DFT results

ordered Sr0.5Ca0.5O (Fd-3m, cubic) | r²SCAN+rVV10 | total magnetic moment per atom 0.00 μ_B/atom
Cs3NaSn4 (Cmcm) | DFT-PBE | calculated E_gap 0.91 eV
CsFe2O4 (P1, triclinic) | DFT-HSE06 | calculated E_gap 1.56 eV
Y3MgH4 (P4/mmm, tetragonal) | DFT-r2SCAN (remark: the crystal is unstable) | ΔE for H2 release 2.34 eV per molecule
VPtSi (Pnma, orthorhombic) | DFT-r2SCAN | calculated minimum direct band gap 0.36 eV
KY2CuS4 (Cmcm, orthorhombic), gap: HSE06, wavelength: 589, thickness: 500 | HSE06 (with PBE's spin-orbit coupling added) | calculated difference between the minimum direct and fundamental band gaps including spin–orbit coupling 0.14 eV
Na3La3SnGe2 (P-62m) | DFT-r2SCAN | total magnetic moment per atom 0.00 μ_B/atom
P2OSI6 (P1, triclinic) | optB86b-vdW | heat of formation -0.23 eV atom⁻¹
RbReNCl5 (P-1, triclinic) | r²SCAN+rVV10 | calculated minimum direct band gap 0.82 eV
NaFeSe2 (Pna21) | r²SCAN+rVV10 | total magnetic moment per atom 0.00 μ_B/atom
Cs3SbS2F4 (Cm, monoclinic) | r²SCAN+rVV10 | volume 27.5 A^3/atom
Sr2Co2O5 (Pnma) | r²SCAN+U+rVV10 (remark: the magnetic order is undecided) | largest site-resolved magnetic moment 2.70 μB | volume magnetization μ0M 0.16 T | absolute DOS spin polarization at EF 79 % | min(E_non-FM) − EFM -27 meV per magnetic atom; vs experiment: SrCoO2.5 (Ima2): ordered moment 3.12 μB (for Co, give or take 0.13, the larger of two, on the octahedral site, at 10 K, by neutron diffraction, on a powder)
CoAlCr2O6 (R3, rhombohedral) | DFT-PBE | total magnetic moment per atom 0.00 μ_B/atom
Fr3NiCl5 (C2/m, monoclinic) | r²SCAN+U | volume 36.0 A^3/atom
Cs2LaCuBr6 (Fm-3m) | DFT-HSE06 | volume 36.0 A^3/atom
Ni3Al3Si4 (I4mm, tetragonal) | DFT-r2SCAN | volume 13.5 A^3/atom
rhombohedral Ba2BiSbO6 | DFT-r2SCAN | mass per unit volume 7.41 g/cm³ | energy above the lowest-energy combination of other phases -42 meV per atom | cohesive energy per atom 4.83 eV atom⁻¹
FeThI5Br (P1, triclinic) | r²SCAN+U | mass per unit volume 4.90 g/cm³ | energy above the lowest-energy combination of other phases 18 meV per atom
KFeTi2O6 (Immm) | DFT-r2SCAN | largest site-resolved magnetic moment 3.77 μB | volume magnetization μ0M 0.00 T | min(E_non-FM) − EFM -110 meV per magnetic atom
CrVO4-type thallium(III) phosphate | r²SCAN with spin-orbit coupling | r2SCAN spin splitting at the valence band maximum 0.000 meV | r2SCAN-calculated Rashba SOC parameter α of the VB edge 0.00 eV Å | spin splitting at the bottom of the conduction band with the r2SCAN meta-GGA 0.000 meV | Rashba parameter at the conduction band minimum (r2SCAN) 0.00 eV Å | valley splitting energy at the top of the valence band with the r2SCAN meta-GGA 0.000 meV
Na5VO4(SO4) (Pmn21) | DFT-r2SCAN | volume 15.3 A^3/atom
K4FeCrS4 (I222, orthorhombic) | DFT-r2SCAN | heat of formation -1.16 eV atom⁻¹
SrIn4 (Pnnm) | DFT-r2SCAN | total magnetic moment per atom 0.00 μ_B/atom
α-MnAs (P63/mmc), transition: Curie | PBE force theorem, mean field | MFA Curie temperature from force-theorem Jij 675 K
AcCrO3 (Pm-3m, cubic) | r²SCAN+U | volume 12.2 A^3/atom
Tl2AgCuTe2 (Pmn21) | DFT-r2SCAN | volume 27.1 A^3/atom
Mo5O14Cl2 (Pc, monoclinic) | r²SCAN+rVV10 | mass per unit volume 4.13 g/cm³ | energy above the lowest-energy combination of other phases 7 meV per atom | cohesive energy per atom 5.44 eV atom⁻¹
LiMgAlH6 (P321, trigonal) | DD-RSH-CAM | calculated E_gap 5.76 eV
BaPdO2 (P4/mmm) | DFT-HSE06 | volume 15.8 A^3/atom
Li5Tc3O13 (P21, monoclinic), start: r²SCAN | GW (G₀W₀@r²SCAN) | calculated E_gap 2.98 eV
TlAuI2 (R-3m, rhombohedral) | DFT-HSE06 | calculated minimum direct band gap 4.06 eV | mass per unit volume 4.86 g/cm³ | energy above the lowest-energy combination of other phases 30 meV per atom
Mn2Cr3MoO8 (R-3m, rhombohedral) | r²SCAN+U (remark: the magnetic order is undecided) | largest site-resolved magnetic moment 4.04 μB | volume magnetization μ0M 0.45 T | min(E_non-FM) − EFM -49.4 meV per magnetic atom